Calculations on Cd2ZnO3 (Immm) with MACE-MPA-0 (machine-learned potential) yield an atomic volume of 12.4 Å3/atom. Calculations on PrBiSe2Cl2 (P4mm) (on the lattice of PrBiTe2Cl2) with DFT-HSE06 yield a calculated band gap of 1.98 eV. Calculations on Sn2HfRuO6 (P4/mmm) with RPBE yield an atomic volume of 13.6 Å3/atom. With DFT-PBEsol, we obtain for corundum-type Ti2O3 (+1.5% uniaxial strain along [0001], other dimensions held) (remark: doubtful) a DOS near E_F (about ±0.2 eV) of 0.443 states/eV per atom. Calculations on HfV2C3 (C2/m) (on the lattice of HfTa2C3) with DFT-PBE yield a DOS near E_F (about ±0.4 eV) of 0.578 states/eV per atom. With rSCAN, we obtain for a free-standing 2D crystal of Zr2TaNbS4Se4 (remark: doubtful) a DOS near E_F (about ±0.2 eV) of 0.467 states/eV per atom. With DFT-PBEsol, we obtain for LiC (Immm) (+3% biaxial strain in the (010) plane, other dimensions held) (remark: without LO-TO splitting) an ω_max(Γ) of 1883 cm⁻¹. When unstrained LiC (Immm) is measured, the highest zone-centre phonon is 1872 cm⁻¹ (powder, Raman at room temperature). Calculations on SnReS2Se2 (P-6m2) with r2SCAN+rVV10 yield a DOS near E_F (about ±0.2 eV) of 0.436 states/eV per atom. Calculations on TiNbRu2 (P4/mmm) with DFT-PBEsol yield a DOS near E_F (about ±0.2 eV) of 0.778 states/eV per atom and a ⟨v_F⟩ of 3.494 10⁵ m/s. Calculations on graphite (C) (P63/mmc) (-0.8% biaxial strain in the (0001) plane) with GFN1-xTB (tight binding) yield a lowest optical-branch frequency at the BZ center (negative for an imaginary mode) of 22.97 cm⁻¹. Calculations on Si2SnGeO8 (Cmm2) with DFT (LDA) (remark: doubtful: it includes the strain energy of another functional's geometry) yield a formation energy per atom of -2.53 eV atom⁻¹. With PBE+D3(BJ), we obtain for In3GaTeSe3 (P3m1) (+2% uniaxial strain along [0001]) a hole effective mass (harmonic mean over directions) of 0.152 m_0, an elastic strain energy of 1.072 meV/atom and a tension-positive uniaxial stress of 0.584 GPa.